Calculated properties

When LiNbO3-type nickel titanate is calculated with r2SCAN+U, the rigidity modulus is 85 GPa and the Young's modulus (Y) is 223 GPa. We ran r2SCAN on a Mg interstitial defect in Mn2Fe(CN)6 (manganese ferrocyanide) (P-31m) (remark: with one Mn atom pushed out of its site) and found that its insertion voltage for a single Mg atom is -0.21 V and its lattice volume expansion due to a single magnesium interstitial is 2.9 Å³. We ran r2SCAN on MnPt (P4/mmm) and found that its cell volume per atom is 15 Å³ per atom. When it is measured, the volume is 14.66 Å³/atom (diffraction). When a (0 0 1)-oriented La16MgPd15Sb32 surface (I-42m) is calculated with r2SCAN+rVV10, the work function Φ is 4.1 eV. We ran r2SCAN+rVV10 on a (0 0 1)-oriented Cs5P2I surface (I4/mcm) and found that its γ_surf is 0.2 J/m². We ran r2SCAN+rVV10 on the (102) surface of KCd2Sb2 (P4/nmm) and found that its γ_surf is 0.5 J/m². We ran r2SCAN+rVV10 on Er4RuHg (F-43m) and found that its bulk modulus B0 is 74 GPa. We ran r2SCAN on NbSi (Cmcm) and found that its resistivity scaling figure of merit ρ0 × λ is 10.1 10⁻¹⁶ Ω m², its best-axis ρλ product is 6.5 10⁻¹⁶ Ω m², its ρ × λ (worst-case axis) is 14.1 10⁻¹⁶ Ω m² and its majority-minus-minority spin polarisation of the current is 0.00 %. When Ni2BeSi (Fm-3m) is calculated with r2SCAN, the rigidity modulus is 81 GPa and the Young's modulus (Y) is 217 GPa. We ran r2SCAN on the (11-1) surface of Cs12Hg11ZnSb12Se36 (Cm) and found that its γ_surf is 0.1 J/m². We ran r2SCAN on Nd63W (Fm-3m) (remark: 4f moments left out; the magnetic order is undecided) and found that its highest magnetic moment on any atom is 0.36 μ_B, its saturation magnetization is 0.00 T and its absolute value of the spin polarization at EF is 0.00 %. We ran r2SCAN on a neutral Ti vacancy in TiCuGe (Pnma) and found that its total magnetic moment change ΔM upon vacancy formation is 0.00 μ_B. We ran r2SCAN on Y4In2O9 (P21/c) and found that its density is 5.48 g/cm^3, its ΔE vs. competing phases is 126 meV atom⁻¹ and its cohesive energy is 6.19 eV/atom. When a (01-12)-oriented Ti5Sn2N3 surface (R-3m) is calculated with r2SCAN+rVV10, the γ_surf is 1.6 J/m². When a Fe interstitial defect in AlTaO4 (aluminum tantalate) (Pbcn) is calculated with the study of a defect (r2SCAN, against HSE06's band edges), the mid-gap defect formation energy in the most favourable chemical-potential limit is 0.61 eV and the ΔEf of the interstitial (EF at mid-gap, μ of the pure element) is 0.61 eV. When the (101) surface of WMoSi4 (P4/mmm) is calculated with r2SCAN, the γ_surf is 2.3 J/m². We ran r2SCAN on Sc6TeO12 (R-3) and found that its rigidity modulus is 85 GPa and its Young's modulus (Y) is 220 GPa. We ran r2SCAN, against HSE06's band edges on an O self-interstitial in SiP2O7 (silicon pyrophosphate) (P63/m) and found that its donor level below the CBM is 6.39 eV, its acceptor level above the VBM is 3.68 eV and its deepest defect level measured from the nearest band edge is 4.06 eV. When Cu2GeTeSe2 (Imm2) is calculated with r2SCAN, the bulk modulus B0 is 63 GPa. We ran HSE06 on SrAg2GeSe4 (I222) and found that its net magnetization is 0.0 μB per atom. When V3W3Si2 (R32) is calculated with r2SCAN, the surface energy γ of the lowest-energy face in its most stable termination is 2.44 J/m² and the electron work function for the energetically most favorable surface orientation and termination is 4.30 eV. We ran DD-r2SCANH on DyOBr (R-3m) (remark: 4f levels left out) and found that its calculated energy gap is 5.9 eV. When DyOBr (tetragonal layered, DyOCl-type, P4/nmm) is measured, the optical gap is 5.41 eV (powder, diffuse reflectance spectroscopy). When the (211) surface of Th3ScN (Pm-3m) is calculated with r2SCAN, the γ_surf is 1.3 J/m². When La2Te2S (Pnma) is calculated with r2SCAN+rVV10, the rigidity modulus is 32 GPa and the Young's modulus (Y) is 81 GPa. We ran r2SCAN on La3Pd3Zn8 (Immm) and found that its net magnetization is 0.0 μB per atom. We ran r2SCAN+rVV10 on Ca2CdAs2 (Cm) and found that its cell volume per atom is 25 Å³ per atom. Measurements on Ca2CdAs2 (Cm) find a volume of 25.00 Å³/atom (296 K, diffraction). We ran r2SCAN+rVV10 on a (2 2 -1)-oriented SbTe16Se7O56 surface (Cm) and found that its γ_surf is 0.5 J/m². We ran the study of doping limits (r2SCAN+rVV10, against HSE06's band edges) on Cd2Ge2AsP3 (C2) and found that its upper limit of the Fermi level under n-type doping, measured down from the CBM is -0.02 eV, its lowest Fermi level attainable by p-type doping, referenced to the VBM is -0.10 eV and its lower of the n-type and p-type doping limits is -0.10 eV. We ran r2SCAN, against HSE06's band edges on a Co interstitial defect in pyrochlore lanthanum hafnate (Fd-3m) and found that its donor level below the CBM is 1.57 eV, its acceptor level above the VBM is 4.48 eV and its deepest defect level measured from the nearest band edge is 2.80 eV. We ran r2SCAN+rVV10 on Li2Si (R-3m) and found that its enthalpy of formation is -0.2 eV/atom. We ran r2SCAN+U on CoAs2O6 (P-31m) and found that its net magnetization is 0.0 μB per atom. When Li2PbGeS4 (I-42m) is calculated with HSE06, the cell volume per atom is 21 Å³ per atom.